With DD-RSH-CAM with spin-orbit coupling, we obtain for ScAsS [Pnma] a calculated DD-RSH-CAM E_g(min. direct) − E_g(fundamental) of 0.26 eV.
With G0W0 from r²SCAN (with r²SCAN's spin-orbit coupling added), we obtain for BeZnSi2P4 [I-4] a minimum vertical band gap from one-shot GW with spin-orbit coupling of 2.15 eV and a calculated energy of the minimum direct gap above E_g in G₀W₀ with SO coupling of 0.00 eV.
Calculations on the (001) surface of alpha-BaZn2As2 [Pnma] with DFT-r2SCAN yield a r2SCAN molecular adsorption energy of H2 of -0.09 eV.
Calculations on ordered Mg0.25Cd0.75Se [P-43m] with the study of doping limits (r²SCAN, against HSE06's band edges) yield an n-type Fermi-level pinning position below the conduction band edge of -0.76 eV and a p-type dopability limit above the valence band edge of 0.08 eV.
Calculations on a CaGe2B2O8(1-10) slab [P-1] with r²SCAN+rVV10 yield a surface energy per unit area of 0.78 J m⁻².
With DFT-HSE06, we obtain for a neutral O vacancy in BaGa2As2O7 [R32] a net moment change per monovacancy (ΔM_vac) of 0.00 μ_B.
With r²SCAN, against HSE06's band edges, we obtain for Ta on W's site in Nb12WO33 [C2] a donor level below the CBM of 2.09 eV, an acceptor level above the VBM of 1.35 eV and an ionization energy of the deepest defect level, measured from the nearer band edge of 1.35 eV.
Calculations on AcMg4Pd2 [P42/mnm] with DFT-r2SCAN yield a bulk modulus B_0 of 62 GPa.
Calculations on Rb3Bi2I6Br3 [P21/c] with r²SCAN+rVV10 yield an E_form of -1.16 eV atom⁻¹.
Calculations on K at the Ba position in BaGa(BO3)F2 [P63/m] with the study of a defect (r²SCAN, against HSE06's band edges, with one trapped carrier's self-interaction removed) yield a defect formation energy at mid-gap under the most favorable growth conditions of -0.13 eV.
Calculations on Ba3Ta2O7 [I4/mmm] with r²SCAN+rVV10 yield a modulus of rigidity of 72 GPa and a modulus of elasticity of 188 GPa.
Calculations on Ti24Al6BC18 [P-62m] (no spin) with DFT-r2SCAN yield a mass per unit volume of 4.38 g cm⁻³, an E_coh of 6.52 eV atom⁻¹ and a DOS at E_F of 0.267 per eV per atom.
With DFT-r2SCAN, we obtain for Cd2SnS4 [I-42m] a calculated smallest valence-to-conduction band separation at the same k-point of 2.08 eV.
Calculations on Pb15RhTe24 [P1] with r²SCAN+rVV10 yield an E_form of -0.29 eV atom⁻¹.
Calculations on CaCu6O8 [Fm-3m] with DFT-HSE06 (remark: the magnetic order is undecided) yield a largest atomic magnetic moment of 0.68 μ_B, a magnetization of 0.12 T and an energy gain of the FM state over the most stable alternative spin configuration of -7 meV per magnetic atom.
With RPBE, we obtain for a PdGeSb(010) slab [P21/c] a surface energy per unit area of 0.61 J m⁻².
Calculations on an interstitial He atom in Hf2ZrSnN [Cmcm] with DFT-r2SCAN yield a difference in total cell magnetic moment (with minus without one interstitial He atom) of 0.00 μ_B.
Calculations on antifluorite rubidium(I) oxide with DFT-HSE06 yield a volume of 25.9 Å3/atom. In experiments on it, the volume is 25.52 Å³/atom (diffraction).
With HSEsol, we obtain for Rb8KNa15Sb8Se32 [I-4] a calculated E_g (with SOC) of 2.52 eV, a mass per unit volume of 3.74 g cm⁻³ and a ΔE vs. competing phases of 4 meV/atom.
With DFT-HSE06, we obtain for GdHBrF [R-3m] a calculated energy gap of 5.43 eV.
With r²SCAN+rVV10, we obtain for an α-niobium hemicarbide(111) slab [Pnma] a surface energy per unit area of 3.21 J m⁻².
Calculations on chalcopyrite magnesium silicon arsenide with DFT-r2SCAN yield a mass per unit volume of 3.59 g cm⁻³, a ΔE vs. competing phases of -21 meV/atom and an E_coh of 3.45 eV atom⁻¹.
With DFT-r2SCAN, we obtain for a La16RhSi11(100) slab [P-4] a vacuum work function of 2.33 eV.
With DFT-r2SCAN, we obtain for Cu2CdSiSeS3 [Pmn21] an E_form of -0.59 eV atom⁻¹.